Calculated properties

BaSrSn₂Se₆ (barium strontium tin selenide) (Imm2, orthorhombic)
functional: HSEsol
calculated smallest direct gap: 0.230 eV

Pd₂GeIn (C222, orthorhombic), pressurized to 10 GPa
functional: r2SCAN
unit cell dimension a: 2.909 angstrom
length of lattice vector b: 8.519 angstrom
unit cell dimension c: 5.208 angstrom
density: 10.30 g/cm^3
mean nearest-neighbour distance: 2.581 angstrom
shortest Pd–X distance (X in the first shell): 2.561 angstrom

InSe (indium selenide), 2D form, strained +1.2% along both in-plane axes
functional: PBE
me*: 0.18 m₀

CuAg₂BN₂ (I4/mmm, tetragonal)
functional: rSCAN
mean density of states in a window of roughly ±0.2 eV centred on EF: 0.351 states/eV per atom

Pb2HfTiO6 (Pmm2), +1% biaxial strain in the (001) plane
functional: PBEsol
remark: without LO-TO splitting
highest optical phonon frequency at Γ: 701 cm-1

4H-SiC
functional: PBEsol
unit cell dimension a: 3.080 angstrom
unit cell dimension c: 10.08 angstrom
density: 3.216 g/cm^3
mean nearest-neighbour distance: 1.886 angstrom
shortest C–X distance (X in the first shell): 1.884 angstrom
longest center-to-vertex distance in the C coordination polyhedron: 1.896 angstrom
observed: a = 3.073, c = 10.053 Å (4H, 300 K, X-ray diffraction), density 3.2 g/cm³ (4H)

CdBrI, 2D form, strained +1.6% along both in-plane axes
functional: PBE0@PBE
remark: doubtful
EA: 3.3 eV

cinnabar HgTe
functional: PBE
remark: doubtful
calculated bandgap energy: 0.6 eV
observed: HgTe (F-43m): band gap 0 eV (a semimetal, at an unstated temperature)